Computed values

formula, space group, system, method, result, expt.
CdHgZn2Se4, P3m1, -1% biaxial strain in the (11-20) plane, MACE-MPA-0 (machine-learned potential), "energy relative to the unstrained cell 1.295 meV/atom; mean in-plane stress, positive in tension -0.760 GPa", -
RuOS, Cmmm, -, vdW-DF-C09, formation energy -0.90 eV/atom, -
InScO3, C2/m, -, SevenNet-0 (machine-learned potential), lowest optical phonon at the zone centre (negative if imaginary) 47.44 cm⁻¹, -
LaNbO4 (lanthanum niobate), P-4m2, -, PBE, volume 12.8 Å³/atom, LaNbO4 (C2/c): volume = 13.95 Å³/atom (diffraction)
AgCu2Ge, Pm, lattice fixed to that of AgCu2Sn, PBE, density of states within about 0.2 eV of the Fermi level 0.314 states/eV per atom, -
zinc blende silicon carbide, -, -3% [110] uniaxial strain, PBE, volume 10.3 Å³/atom, unstrained SiC (F-43m): volume = 10.35 Å³/atom (diffraction)
Al2B2N3As, Pmm2, at 8 GPa, rVV10, theoretical band gap 0.28 eV, -
SnGeSb4Te8, R-3m, +1.6% [11-20] uniaxial strain, rVV10, volume 33.5 Å³/atom, -
InAlN2, P4/mmm, -, HSE03, theoretical smallest direct gap 3.367 eV, "Al0.5In0.5N (alloy, wurtzite, P63mc): optical gap = 2.56 eV (film, sputtered on sapphire, degenerate n-type 10^20-10^21 cm-3, Burstein-Moss shifted)"
InSbSeTe2, R3m, -, PET-MAD-S 1.6+D3(BJ) (machine-learned potential), volume 29.7 Å³/atom, -
vacancy-ordered double perovskite cesium hexachloromolybdate(IV), -, -, SevenNet-l3i5 (machine-learned potential), shear modulus (Hill average) 4.11 GPa; Young's modulus (Hill average) 10.90 GPa; elastic constant C11 13.91 GPa; elastic constant C12 8.62 GPa; elastic constant C44 5.52 GPa; Poisson's ratio (Hill average) 0.325, -
CaF2 (calcium fluoride), P4_2/mnm, "+3.6% (001) biaxial strain, out-of-plane dimension fixed", PW91, "energy relative to the unstrained cell 18.38 meV/atom; mean in-plane stress, positive in tension 4.627 GPa", -
rock salt vanadium carbide, -, -, PBEsol, density of states within about 0.2 eV of the Fermi level 0.543 states/eV per atom; mean Fermi velocity 4.831 10⁵ m/s, -
In3AlB2N6, Cm, -, r2SCAN, mean electron effective mass 0.23 m_e, -
hcp palladium, P6_3/mmc, -, r2SCAN, density of states within about 0.2 eV of the Fermi level 2.211 states/eV per atom; mean Fermi velocity 2.361 10⁵ m/s, -
Mo3CrN4, P-3m1, +0.8% uniaxial strain along [1-100], PBEsol, theoretical band gap 0.00 eV, -